Calculated properties

At the DFT-r2SCAN level, Sc4Pd4SnPb (space group P4/m) shows a theoretical bandgap of 0.0 eV. Measurements on unstrained Hf3S5Se (alloy, P-3m1) find a band gap of 1.73 eV (300 K, optical absorption edge). At the DFT-r2SCAN level, Hf$_{3}$S$_{5}$Se (space group Cm, monoclinic) (+1.5% shear strain between [010] and [100]) shows a theoretical bandgap of 1.2 eV. At the HSE12 level, TaNiAgAl (space group F-43m) shows a theoretical bandgap of 0.0 eV. According to DFT-HSE06, CaMg2BN3 (space group I4/mmm) has a theoretical bandgap of 1.4 eV. At the WC level, niobium tin sulfide (NbSn$_{2}$S$_{6}$) (space group P$\bar{3}$1m, trigonal) shows a theoretical bandgap of 0.0 eV. According to BLYP+D3(BJ), Ba2AgSbO6 (space group I4/m) (-1.2% uniaxial strain along [001]) has a theoretical bandgap of 0.8 eV. At the DFT (LDA) level, ordered ZrS$_{0.8}$Se$_{1.2}$ (space group C2/m, monoclinic) shows a theoretical bandgap of 0.4 eV. According to DFT-PBEsol, the Ni-Rh-Cu compound Ni$_{4}$Rh$_{5}$Cu (space group P4/mmm, tetragonal) has a theoretical bandgap of 0.0 eV. According to HSE06+D3(BJ), ordered PtS$_{0.2}$Se$_{1.6}$Te$_{0.2}$ (space group P3m1, trigonal) has a theoretical bandgap of 0.0 eV. At the DFT-HSE06 level, titanium aluminum gallium nitride (Ti$_{6}$AlGa$_{2}$N$_{3}$) (space group C2/c, monoclinic) shows a theoretical bandgap of 0.0 eV. At the HSE06+D3 level, C$_{3}$H$_{12}$GaN (space group R3m, rhombohedral) (at 4 GPa) shows a theoretical bandgap of 6.7 eV. At the DD-PBE0 level, cesium indium cadmium chloride (CsInCdCl$_{6}$) (space group P312, trigonal) (on the lattice of CsGaCdCl6) shows a theoretical bandgap of 6.8 eV. According to SCAN, Sc3S2 (space group R-3m) (-4.5% biaxial strain in the (10-10) plane) has a theoretical bandgap of 0.0 eV. According to evGW0@r²SCAN, ordered Y$_{3}$Sc$_{0.5}$In$_{0.5}$N$_{4}$ (space group P2/m, monoclinic) (+1.6% uniaxial strain along [100], other dimensions held) has a theoretical bandgap of 1.1 eV. According to MS0, Ag2ZnSiSe2Te2 (space group C2) has a theoretical bandgap of 0.7 eV. At the DFT-HSE06 level, Y3CoTe (space group P21/m) (+4.5% shear strain between [010] and [100]) shows a theoretical bandgap of 0.0 eV. According to DFT-HSE06, Ga$_{8}$N$_{7}$Sb (space group I$\bar{4}$2m, tetragonal) (remark: doubtful) has a theoretical bandgap of 0.3 eV. Experiment gives unstrained YTl3 (L1_2, Pm-3m) a band gap of 0 eV (a metal, no gap). According to r²SCAN-L, AuCu3-type YTl$_{3}$ (space group Pm$\bar{3}$m, cubic) (on the lattice of UTl3) has a theoretical bandgap of 0.0 eV. According to GW (G₀W₀@HSE06), ordered Rb$_{1.5}$KLi$_{0.5}$Sb (space group R$\bar{3}$m, rhombohedral) has a theoretical bandgap of 1.7 eV. Experimentally, FeCo2Ga (Fm-3m) has a band gap of 0 eV (metallic, no gap). At the PBEsol+SOC level, Heusler FeCo$_{2}$Ga shows a theoretical bandgap of 0.0 eV. According to DFT-HSE06, sodium nickel tin oxide (Na$_{2}$NiSnO$_{4}$) (space group P2/m, monoclinic) (spins up-up-down) has a theoretical bandgap of 3.2 eV. According to DFT-HSE06, Ta3Pt2Ni (space group P21/m) (on the lattice of Zr3Pt2Ni) has a theoretical bandgap of 0.0 eV. According to DFT (LDA), silver zinc tantalum oxide (AgZnTaO$_{4}$) (space group I$\bar{4}$, tetragonal) has a theoretical bandgap of 1.7 eV. At the DFT-HSE06 level, the Mo-Ir-Co-Pt compound Mo$_{2}$IrCo$_{2}$Pt$_{3}$ (space group Pmm2, orthorhombic) shows a theoretical bandgap of 0.0 eV.